crystal & symmetry & system & theory & remark & result & measured \\
\hline
AuCuBr2 & P-4m2 & - & PET-OMat-S (machine-learned potential) & doubtful: it includes the strain energy of another functional's geometry & ΔH$_f$ -0.1 eV/atom & - \\
ordered RbBr$_{0.5}$I$_{0.5}$ & P4/mmm & - & BLYP & - & ΔH$_f$ -1.9 eV/atom & - \\
Li3MgV8O16 & Cm & - & r²SCAN & - & magnetization M 0.5 μB per atom & - \\
Ta3Mg & Pm-3n & - & PET-OMAD-S (machine-learned potential) & - & ΔH$_f$ 0.3 eV/atom & - \\
Ba2AlTaO6 & Fm-3m & - & MACE-MPA-0 (machine-learned potential) & - & Hill shear modulus 93.41 GPa; E$_{Hill}$ 234.6 GPa; C$_{11}$ 240.8 GPa; C$_{12}$ 119.7 GPa; C$_{44}$ 125.0 GPa; ν$_{VRH}$ 0.256 & - \\
Bi1 O6 Sn2 Ta1 & Fm-3m & - & MACE-MPA-0 (machine-learned potential) & - & ΔH$_f$ -1.7 eV/atom & - \\
NbZrCN & P4/mmm & at 8 GPa & GGA-PBE & - & density of states at the Fermi level 0.335 states/eV per atom; Fermi velocity averaged over the Fermi surface 8.190 10⁵ m/s & - \\
ordered W$_{0.75}$Mo$_{0.25}$O$_3$ & P4mm & - & GGA-PBEsol & - & average volume per atom 14 Å³/atom & - \\
Cd1 Cu1 & Pm-3m & (001)-plane biaxial strain: +1.5% & r²SCAN & - & N(E) within ~0.2 eV of E$_F$ 0.249 states/eV per atom; Fermi velocity averaged over the Fermi surface 14.57 10⁵ m/s; mean in-plane stress (negative in compression) 0.518 GPa & - \\
As1 B1 In1 P1 & Pmm2 & - & r²SCAN+D3(BJ) & doubtful & N(E) within ~0.2 eV of E$_F$ 0.035 states/eV per atom & - \\
Ba3 Ga3 Nb1 O14 Si2 & P321 & under +5.4% shear between [1-100] and [0001] & HSE06@PBE & - & calculated smallest valence-to-conduction band gap at the same k-point 5.633 eV & - \\
manganese titanate-II & - & (0001)-plane biaxial strain: +3% & r²SCAN & doubtful & effective mass of electrons 2.23 m₀ & - \\
chalcopyrite copper indium sulfide & I-42d & (100)-plane biaxial strain: -1% & GGA-PBE & - & cell length c 11.12 Å; ρ 4.640 g/cm³; average nearest-neighbor distance 2.371 Å; d$_{min}$(In–first shell) 2.513 Å; longest center-to-vertex distance in the In coordination polyhedron 2.515 Å; out-of-plane strain normal to (100) 1.284 % & unstrained CuInS2 (I-42d): a = 5.523, c = 11.125 Å (single crystal, powder X-ray diffraction); unstrained CuInS2 (chalcopyrite, I-42d): density = 4.71 g/cm³ \\
ordered Cr$_3$Ga$_{0.5}$Al$_{0.5}$ & Pm-3 & lattice fixed to that of Mo$_6$GaAl & AM05 & doubtful & calculated energy band gap 0.0 eV & - \\
SrRuO$_3$ (SRO) & I4/mcm & +2% [110] uniaxial strain & GGA-PBE & - & average volume per atom 13 Å³/atom & unstrained SrRuO3 (Pnma): volume = 12.08 Å³/atom (diffraction) \\
Pb1 Se1 Te1 Zn1 & P3m1 & - & HSE & - & calculated smallest valence-to-conduction band gap at the same k-point 1.655 eV & - \\
3R-molybdenum disulfide & R3m & +3.6% uniaxial deformation along [11-20], cell otherwise fixed & WC & - & calculated energy band gap 0.6 eV & - \\
cubic gallium nitride & - & under biaxial strain of +3% in the (001) plane, other dimensions fixed & r²SCAN & - & energy relative to the unstrained structure 26.12 meV atom⁻¹; mean in-plane stress (negative in compression) 11.52 GPa & - \\
ordered WSe$_{1.75}$Te$_{0.25}$ & P3m1 & (0001)-plane biaxial strain: +2% & PBE+D3(BJ) & - & calculated energy band gap 0.5 eV & - \\
Rh1 Ru3 & Pm-3m & - & GGA-PBEsol & - & lowest q = 0 optical phonon frequency ν$_{opt}$ (minus sign if imaginary) 127.3 cm-1 & - \\
Ni3 Pd1 Si4 & Pm & -0.5% [100] uniaxial strain & GGA-PBE & - & average volume per atom 13 Å³/atom & - \\
hexagonal titanium diboride & - & - & GGA-PBEsol & - & ΔH$_f$ -1.1 eV/atom & formation enthalpy = -323.9 kJ/mol \\
Ba1 Hf1 O6 Sr1 Ti1 & Pmmm & - & GGA-PBEsol & - & effective mass of electrons 0.64 m₀ & - \\
Hf1 S3 Se3 Sn2 & P3m1 & - & rev-vdW-DF2 & - & effective mass of electrons 0.46 m₀ & - \\
Li3GaAs2Mo2O14 & P-1 & - & r²SCAN & - & ΔH$_f$ -2.0 eV/atom & - \\
C1 N7 Ti8 & Cmmm & - & r²SCAN & - & ΔH$_f$ -1.9 eV/atom & - \\
ZrS$_2$ (zirconium disulfide) & P-3m1 & - & PBE+D3(BJ) & - & average volume per atom 22 Å³/atom & - \\
In1 K2 Tl1 & F-43m & - & GGA-PBE & - & unit-cell parameter a 8.197 Å; ρ 4.792 g/cm³; average nearest-neighbor distance 3.550 Å; d$_{min}$(K–first shell) 3.550 Å; longest center-to-vertex distance in the K coordination polyhedron 3.550 Å & - \\
ordered Hf$_2$Al$_{0.5}$Ga$_{0.5}$ & P4/nbm & - & GGA-PBE & - & average volume per atom 20 Å³/atom & - \\
ordered Si$_{0.5}$Ge$_{2.5}$N$_4$ & Pm & under biaxial strain of +3% in the (001) plane, other dimensions fixed & GGA-PBEsol & - & calculated energy band gap 1.8 eV & - \\
Cu2 La1 & P6/mmm & - & GGA-PBEsol & - & average volume per atom 20 Å³/atom & volume = 20.81 Å³/atom (diffraction) \\
ordered Sc$_{0.6}$Al$_{0.4}$N & C2/m & (100)-plane biaxial strain: -1.5% & PET-MAD-S 1.6 (machine-learned potential) & - & average volume per atom 10 Å³/atom & - \\